## Cs1 Ir1 Te2 (space group R-3m)
PBEsol results
volume: 29.9 Å³/atom

## Al4CO4 (space group Cmc21), -0.5% biaxial strain in the (001) plane
MS-PBEl results
volume: 12.6 Å³/atom
experiment: unstrained Al4CO4 (Cmc21): volume = 12.46 Å³/atom (diffraction)

## As2 Mg1 O6 (space group P-31m), -2.4% uniaxial strain parallel to [11-20]
PBEsol results
volume: 10.0 Å³/atom

## AlB3N4 (space group P-4m2)
mBEEF results
volume: 6.9 Å³/atom

## Ni1 Rh2 Ti1 (space group P4/mmm)
AM05 results
volume: 12.9 Å³/atom

## ordered Cd0.25Hg0.75S0.5Te0.5 (space group R3m)
r2SCAN+rVV10 results
volume: 29.9 Å³/atom

## Ag1 As1 Cu1 O4 (space group I-4)
SCAN0 results
volume: 13.8 Å³/atom

## In1 Se4 Ta1 (space group P2/c), -1% uniaxial strain parallel to [100]
r2SCAN results
volume: 24.9 Å³/atom